Simulation summary

* ordered Mg0.8Zn0.2O (R-3m, rhombohedral), -0.8% biaxial strain in the (0001) plane: HSE06 hybrid DFT computed electronic band gap 5.4 eV
* LiCuAl2S4 (I-4, tetragonal), on the lattice of LiCuAl2Se4: GW (G0W0@r²SCAN) computed electronic band gap 2.7 eV
* Ta3CN2 (P-62m, hexagonal): r2SCAN meta-GGA computed electronic band gap 0.0 eV
* ordered Si0.5Ge0.5 (Pmma, orthorhombic), at 2 GPa: DFT (PBEsol) computed electronic band gap 0.2 eV [experiment: Si0.5Ge0.5 (alloy, amorphous): optical gap 1.43 eV (film, hydrogenated a-Si,Ge:H, about 50 at.% Ge, magnetron sputtered, Tauc plot)]
* Sc3AlSi2 (Immm), +2.25% shear strain between [100] and [010]: HSE06 hybrid DFT computed electronic band gap 0.0 eV
* CaAl2C2 (P-3m1, trigonal): DFT (PBEsol) computed electronic band gap 0.8 eV
* Na2TlCl3 (Immm): RS-DDH computed electronic band gap 5.4 eV
* InSnCu4 (F-43m, cubic), on the lattice of InNbCu4: SCAN computed electronic band gap 0.0 eV
* SrCaPt3Zn (R3m), at 5 GPa: rMS-RPBEl computed electronic band gap 0.0 eV
* Ba2LaRuO6 (R-3), -1.5% biaxial strain in the (0001) plane: HISS (remark: not the ground state) computed electronic band gap 3.2 eV
* TiWS2Te2 (P-6m2, hexagonal), +1% uniaxial strain along [11-20]: HSEsol computed electronic band gap 0.0 eV
* zircon-type ScVO4 (I41/amd): HSE03 computed electronic band gap 3.9 eV [experiment: optical gap 3.49 eV (77 K, lowest band of the luminescence excitation spectrum)]